First-principles data

At the DFT (r2SCAN) level, Zn3InAlSe3S3 [P1] shows a static dielectric constant of 9.1.
According to DFT-PBEsol, Mg2Cd3S5 [R3m] has a static dielectric constant of 8.3.
At the DFT-PBEsol level, Rb2PbZnF6 [Fm-3m] shows a static dielectric constant of 17.9.
At the DFT (r2SCAN) level, orthorhombic perovskite LaGaO3 (-0.75% biaxial strain parallel to (001)) shows a static dielectric constant of 26.4. Experimentally, unstrained LaGaO3 (Pnma) has a static permittivity of 25 (single crystal).
According to DFT-PBEsol, ZnS [P63mc] (+2% biaxial strain parallel to (0001)) has a static dielectric constant of 9.4. In experiments on unstrained ZnS (F-43m), the static permittivity is 8.9 (300 K, oscillator fit to infrared reflectivity).
According to DFT (r2SCAN), InS [Pnnm] (-3% biaxial strain parallel to (010)) has a static dielectric constant of 14.9.
At the r²SCAN+D4 level, AuS2Br [C2221] (remark: doubtful) shows a static dielectric constant of 9.7.
At the DFT (r2SCAN) level, MgBeZnSe3 [P3m1] (+3.6% shear strain between [1-100] and [0001]) shows a static dielectric constant of 8.3.
According to DFT-PBEsol, TlNbO4 [P2/c] has a static dielectric constant of 26.7.
According to DFT (r2SCAN), BaCaOsO6 [P3] has a static dielectric constant of 24.3.
At the DFT-PBEsol level, BiNbO4 [I41/a] shows a static dielectric constant of 38.8. In experiments on BiNbO4 (phase not stated), the static permittivity is 43 (ceramic, at microwave frequency).
According to DFT (r2SCAN), ZnZrF6 [R-3] has a static dielectric constant of 6.7.
At the r²SCAN+D3(BJ) level, wurtzite-derived Mg2PN3 (uniaxial [001] strain of +1%, laterally clamped) shows a static dielectric constant of 9.1.
According to DFT-PBEsol, Cu3PS4 [Pmn21] (-1.5% biaxial strain in the (010) plane) (remark: doubtful) has a static dielectric constant of 11.3.
At the DFT-PBEsol level, YSAt [P21/m] shows a static dielectric constant of 8.9.
According to DFT-PBEsol, RbClF [I4/mmm] has a static dielectric constant of 8.5.